First-principles data

Crystal	Symmetry	Theory	Result	experimental value
Ca₂BN₂Br	#166	HSE06	computed minimum direct energy gap 4.48 eV; theoretical density 2.95 g/cm3; formation energy ΔEcp relative to the most competing phases -42 meV/atom	-
KFeS₂	#14	r2SCAN	largest site-resolved magnetic moment 3.32 μ_B; magnetization 0.00 T; lowest energy among non-FM spin configurations, referenced to FM -558 meV per magnetic atom	KFeS2 (phase not stated): ordered moment = 2.43 μB (single crystal, for Fe, 4.2 K, neutron diffraction)
MgPtAu₄	#8	r2SCAN	modulus of rigidity (G) 42 GPa; Young's modulus E 114 GPa	-
HfZr2O	C2221	r2SCAN	ΔEf -1.49 eV/atom	-
SrAlTaO5	Cmme	HSE06	computed minimum direct energy gap 5.46 eV; theoretical density 4.99 g/cm3; formation energy ΔEcp relative to the most competing phases 135 meV/atom	-
Ag₃Mo₂F₂₀	#83	r²SCAN+U	net magnetization 0.00 μ_B/atom	-
LuZrCo₂Si₆	#38	r2SCAN	cell volume per atom 15.2 Å^3/atom	-
NiMn₂Cl₆	#58	r²SCAN+U	transport spin polarization for the optimal current direction 0.0 %; largest altermagnetic splitting between spin-up and spin-down bands 0.00 eV; average altermagnetic spin splitting 0.000 eV	-
FeCrO₃	#148	PBE+U	net magnetization 0.40 μ_B/atom	-
PdPtS₂	#47	HSE06 with spin-orbit coupling	offset of the lowest direct bandgap above the fundamental bandgap (HSE06 hybrid functional with spin–orbit interaction) 0.12 eV; HSE06 band gap reduction due to spin-orbit coupling 0.03 eV	-
Mo₈P₅	#6	r2SCAN	theoretical density 8.24 g/cm3; formation energy ΔEcp relative to the most competing phases 31 meV/atom; E_coh 5.28 eV/atom; density of states at the Fermi energy 0.54 per eV per atom	-
MnZn2As2	Pmm2	r²SCAN+rVV10	net magnetization 0.00 μ_B/atom	-
RbCoMn₂O₄	#82	r2SCAN	cell volume per atom 13.6 Å^3/atom	-
TlAcF₆	#11	PBEsol	theoretical density 8.15 g/cm3	-
TcO(SO₄)	#33	r2SCAN	cell volume per atom 13.3 Å^3/atom	-
Sr₂BC₂N₂(CN)	#2	r2SCAN	theoretical density 2.95 g/cm3; E_coh 5.63 eV/atom	-
AgVCl₆	#148	DD-r²SCANH with spin-orbit coupling	bandgap difference (lowest direct − fundamental, DD-r2SCANH) 0.03 eV	-
Gd₄Pt₃Bi₄	#215	r2SCAN	K0 79 GPa	-
Sc2S3	Immm	r²SCAN+rVV10	theoretical density 2.91 g/cm3; E_coh 5.73 eV/atom	Sc2S3 (Fddd): density = 2.91 g/cm³, cohesive energy = 5.71 eV per atom (heats of formation)
low-cristobalite AlPO₄	-	r2SCAN	cell volume per atom 14.7 Å^3/atom	AlPO4 (P3121): volume = 12.86 Å³/atom (diffraction)
BaIrSbF	#129	r2SCAN	theoretical density 8.63 g/cm3; formation energy ΔEcp relative to the most competing phases 21 meV/atom; E_coh 5.09 eV/atom; density of states at the Fermi energy 0.36 per eV per atom	-
Y₂BrCl₅	#38	r²SCAN+rVV10	theoretical density 2.90 g/cm3; formation energy ΔEcp relative to the most competing phases 99 meV/atom; E_coh 4.59 eV/atom	-
LiRh₂O₄	#227	r2SCAN	largest site-resolved magnetic moment 0.28 μ_B; magnetization 0.15 T; absolute value of the spin polarization at EF 96 %	-
LiZnPS4	I-4	r2SCAN	K0 34 GPa	-